TlTaSe3 in P63mc by DFT (PBE) → formation enthalpy -0.61 eV atom⁻¹
Cs2Cd7Te8 in C222 by hybrid DFT (HSE06) → calculated energy gap 1.34 eV
orthorhombic Mn3TiO2N2 in Pmn2_1 by r²SCAN+rVV10 → formation enthalpy -1.60 eV atom⁻¹
Ca2FeO3Br in P4/nmm by r²SCAN+U → calculated energy gap 2.83 eV
hexagonal CsLi2Ba2CaF9 in P6_3/mmc by DFT (r2SCAN) → formation enthalpy -3.69 eV atom⁻¹
tetragonal CaBi2XeO4 in P4/mmm by r²SCAN+rVV10 → magnetization M 0.00 μB/atom
trigonal NaLi4Pt2Bi2 in P3m1 by DFT (r2SCAN) → formation enthalpy -0.49 eV atom⁻¹
La2ZnTiO6 in R-3 by hybrid DFT (HSE06) → calculated Eg^dir 4.85 eV [measured: La2ZnTiO6 (P21/c): band gap = 3.9 eV (powder, diffuse reflectance)]